{"compound": "monoclinic Mg3CdO2S2", "space_group": "C2", "method": "r²SCAN", "cell volume per atom [Å3/atom]": 17.3}
{"compound": "ZrNb3C2N2", "space_group": "P3m1", "method": "HSE", "cell volume per atom [Å3/atom]": 11.4}
{"compound": "CsLaSTe", "space_group": "R3m", "method": "r²SCAN", "cell volume per atom [Å3/atom]": 37.9}
{"compound": "zinc-blende ZnSe", "system": "under biaxial strain of -1% in the (110) plane", "observed": "unstrained ZnSe (F-43m): volume 22.55 Å³/atom (diffraction)", "method": "Stillinger-Weber (force field)", "cell volume per atom [Å3/atom]": 22.5}
{"compound": "tetragonal Mg2La2Pd", "space_group": "I4/mmm", "method": "GGA-PBEsol", "cell volume per atom [Å3/atom]": 26.3}
{"compound": "LaYCN2O2", "space_group": "P3m1", "method": "mBEEF", "cell volume per atom [Å3/atom]": 15.3}
{"compound": "tetragonal GeSi3C4", "space_group": "P-4m2", "system": "-1.5% [001] uniaxial strain", "method": "GGA-PBEsol", "cell volume per atom [Å3/atom]": 10.6}
{"compound": "trigonal GePb2Te3", "space_group": "P-3m1", "system": "P = 6 GPa", "method": "HSE", "cell volume per atom [Å3/atom]": 28.6}
{"compound": "orthorhombic TaMo3CN", "space_group": "Imm2", "method": "r²SCAN", "cell volume per atom [Å3/atom]": 12.4}
{"compound": "cubic Ti3CrN4", "space_group": "Pm-3m", "method": "HSE", "cell volume per atom [Å3/atom]": 9.2}
{"compound": "kesterite Cu2ZnSnS4", "system": "+3% [001] uniaxial strain", "observed": "unstrained Cu2ZnSnS4 (I-4): volume 20.02 Å³/atom (293 K, diffraction)", "method": "SevenNet-l3i5 (machine-learned potential)", "cell volume per atom [Å3/atom]": 20.5}
{"compound": "trigonal BaTiV2O8", "space_group": "P-3m1", "method": "PET-OMat-S (machine-learned potential)", "cell volume per atom [Å3/atom]": 16.3}
{"compound": "MoSi2-type AlAu2", "space_group": "I4/mmm", "method": "EAM (force field)", "cell volume per atom [Å3/atom]": 17.4}
{"compound": "trigonal Al4PAsSb2", "space_group": "P3m1", "method": "PET-OMat-S (machine-learned potential)", "cell volume per atom [Å3/atom]": 26.0}
{"compound": "tetragonal Pb2SeTe", "space_group": "P4/nmm", "system": "under biaxial strain of +1.6% in the (001) plane", "method": "r2SCAN+rVV10", "cell volume per atom [Å3/atom]": 32.6}
{"compound": "Ba2AuAs", "space_group": "R-3m", "method": "PET-OMAD-S (machine-learned potential)", "cell volume per atom [Å3/atom]": 36.0}